Simulation summary

HSE06 run on HfZr2Ta2O11 [Pnma] finished: computed bandgap = 3.90 eV
DD-r²SCANH run on BeAl2O4 [Pnma] finished: computed bandgap = 10.45 eV [experimental value: band gap 9.0 eV (single crystal, 300 K, estimate from VUV reflection and luminescence excitation spectra)]
r²SCAN+D4 run on GeS [R3m] finished: computed bandgap = 0.40 eV [experimental value: GeS (phase not stated): band gap 1.65 eV (indirect, bulk)]
HSE06 run on Ti10CuGa2Sb5 [Cm] finished: computed bandgap = 0.00 eV
HSEsol run on CsAgZnTiS4 [P2] finished: computed bandgap = 2.92 eV
HSE06 run on Li2Pb2O3 [I2_13] finished: computed bandgap = 2.19 eV
r2SCAN run on Zr7B2N6 [P-3m1] finished: computed bandgap = 0.00 eV
HSE06 run on Zn4B6O12Se [I-43m] finished: computed bandgap = 6.14 eV [experimental value: band gap 4.42 eV (optical)]
HSE06 run on HgGaAlSiAs4 [I-4] finished: computed bandgap = 1.07 eV
r2SCAN run on Zn(OH)2·H2O [P1] finished: computed bandgap = 3.88 eV
r²SCAN+rVV10 run on LiLaSnBi [P4/nmm] finished: computed bandgap = 0.00 eV
r2SCAN run on Al2GeO5 [Pnma] finished: computed bandgap = 4.62 eV
r2SCAN run on Ge2WN4 [P6_3/mmc] finished: computed bandgap = 1.19 eV
HSE06 run on orthorhombic KNbO3 finished: computed bandgap = 3.33 eV
HSE06 run on Si4B12O13 [P-3m1] finished: computed bandgap = 2.80 eV
HSE06 run on GeSi7 [P-43m] finished: computed bandgap = 0.96 eV